With r2SCAN, we obtain for AlIn7N8 (Pm, no. 6) (+0.5% biaxial strain in the (001) plane) a V/N of 15.0 A^3/atom.

With PBEsol, we obtain for Ba2F2ClI (P4mm) a lattice parameter along the a axis of 4.406 Å, a length of lattice vector c of 8.087 Å, a ρ of 5.025 g/cm3, a nearest-neighbor distance averaged over all atoms of 2.868 Å, a distance from iodine to the closest atom in its first coordination shell of 3.534 Å and a maximum first-shell bond length around iodine of 4.544 Å.

Calculations on TiSeTe (P-3m1, no. 164) with PBE+D3(BJ) yield a V/N of 23.5 A^3/atom.

Calculations on vanadium dihydride (VH2) (Fm-3m, no. 225) (on the lattice of TiH2) with WC yield a D(E) averaged from about 0.2 eV below to about 0.2 eV above EF of 0.593 states/eV per atom, an average Fermi velocity of 2.888 10⁵ m/s and a highest spin magnetic moment among all atomic sites of 0.000 μB.

With PBE, we obtain for a 2D sheet of CdSnSe2 (on the lattice of SnGeSe2) an electron affinity of 4.12 eV.

Calculations on W10GeSi5 (Fmm2, no. 42) (+3.6% uniaxial strain along [010]) with PBEsol yield a maximum first-shell bond length around silicon of 2.835 Å and a ⟨ε⊥⟩ of -0.980 %.

With r2SCAN+D3(BJ), we obtain for MoWS3Se (Cm, no. 8) a direction-averaged hole mass mh (harmonic mean) of 0.757 mₑ.

With PBE, we obtain for ZrCu (Cm, no. 8) (+2% biaxial strain in the (100) plane) a maximum first-shell bond length around zirconium of 3.473 Å.

Calculations on titanium nitride (TiN) with MS2 yield a V/N of 9.5 A^3/atom. Experimentally, it has a volume of 9.51 Å³/atom (diffraction).

With PBEsol, we obtain for PdCo5 (Amm2, no. 38) (+1.5% biaxial strain in the (001) plane) a V/N of 11.4 A^3/atom.

Calculations on YTaO4 (P-4m2) with GW (G0W0 from PBE) yield a computed lowest direct bandgap of 4.005 eV. Experiment gives YTaO4 (C2/c) an optical gap of 5.0 eV (single crystal, absorption edge from Tauc plots of polarized transmittance).

Calculations on NbCl2Br2 (Cm, no. 8) with optB88-vdW (remark: doubtful) yield a direction-averaged hole mass mh (harmonic mean) of 7.833 mₑ.

With r2SCAN, we obtain for Pb2SbTaO6 (P4/mmm, no. 123) (on the lattice of Ba2SbTaO6) a computed band-gap energy of 0.00 eV.

With PBEsol, we obtain for GaIn3O6 (R3, no. 146) (+1.5% biaxial strain in the (0001) plane) a strain component in the direction normal to (0001) of -1.444 %.

With GFN1-xTB (tight binding), we obtain for Mo4S6SeTe (Pm, no. 6) (+1.5% shear strain between [010] and [001]) (remark: doubtful: it relaxed to a cell whose proportions differ from the given one's by over 8%) a direction-averaged hole mass mh (harmonic mean) of 1.199 mₑ, an E_strained − E_unstrained of 0.132 meV atom⁻¹ and a shear stress τ of 0.160 GPa.

Calculations on Sn2SeCTe5 (P3m1) with r2SCAN (remark: doubtful: it includes the strain energy of another functional's geometry) yield a formation enthalpy of 0.43 eV per atom.